First-principles data

- FePd2Ni in P2/m: PET-OMat-S (machine-learned potential) (remark: without LO-TO splitting) highest phonon wavenumber at q = 0 (without LO–TO splitting) 280 cm⁻¹
- Sb2Se2S in R3m: vdW-DF-cx (remark: without LO-TO splitting) highest phonon wavenumber at q = 0 (without LO–TO splitting) 253 cm⁻¹
- C6Cl4O2 in P21/c, at 4.5 GPa: HSE06+D3(BJ) (remark: without LO-TO splitting) highest phonon wavenumber at q = 0 (without LO–TO splitting) 1788 cm⁻¹ [observed: C6Cl4O2 (P21/c) at ambient pressure: highest zone-centre phonon 1690 cm⁻¹ (powder, FTIR absorption)]
- TaPd in Pm-3m: LDA+SOC (remark: without LO-TO splitting) highest phonon wavenumber at q = 0 (without LO–TO splitting) 95 cm⁻¹
- ZrB12 (zirconium dodecaboride) in Fm-3m, ε_biax = +2.4% in the (111) plane: r2SCAN (remark: without LO-TO splitting) highest phonon wavenumber at q = 0 (without LO–TO splitting) 1052 cm⁻¹ [observed: unstrained ZrB12 (Fm-3m): highest zone-centre phonon 1090 cm⁻¹ (single crystal, polarised Raman scattering)]
- Mo3Rh2Cu3 in R32: MACE-MPA-0 (machine-learned potential) (remark: without LO-TO splitting) highest phonon wavenumber at q = 0 (without LO–TO splitting) 282 cm⁻¹
- V8Pt in I4/mmm: SevenNet-l3i5 (machine-learned potential) (remark: without LO-TO splitting) highest phonon wavenumber at q = 0 (without LO–TO splitting) 271 cm⁻¹
- Ga4SbSe3 in I4/mmm: PBEsol (remark: without LO-TO splitting) highest phonon wavenumber at q = 0 (without LO–TO splitting) 190 cm⁻¹
- InGaAlSb3 in Cm, ε_[001] = +3%, uniaxial: r2SCAN (remark: without LO-TO splitting) highest phonon wavenumber at q = 0 (without LO–TO splitting) 307 cm⁻¹
- BaMgSbH in P4/nmm: PBEsol (remark: without LO-TO splitting) highest phonon wavenumber at q = 0 (without LO–TO splitting) 767 cm⁻¹
- LiNCO in R3m: HSE06 (remark: without LO-TO splitting) highest phonon wavenumber at q = 0 (without LO–TO splitting) 2317 cm⁻¹
- InBN2 in R3m: HSE06 (remark: without LO-TO splitting) highest phonon wavenumber at q = 0 (without LO–TO splitting) 1175 cm⁻¹